Cr2AlC MAX phase [P63/mmc] | r2SCAN0 | lattice constant a 2.978 Å | lattice constant c 13.337 Å [observed: a = 2.86, c = 12.82 Å (H phase)]
cubic perovskite caesium calcium chloride [Pm-3m] | optB86b-vdW | lattice constant a 5.366 Å [observed: a = 5.396 Å (perovskite)]
LiBa4Ga5Se12 [P-421c] | BLYP | lattice constant a 14.179 Å | lattice constant c 6.713 Å [observed: a = 13.591, c = 6.515 Å (93 K, diffraction)]
tetragonal zirconium oxide | BLYP | lattice constant a 3.655 Å | lattice constant c 5.378 Å [observed: a = 5.11 Å (tetragonal, face-centred fluorite-type cell)]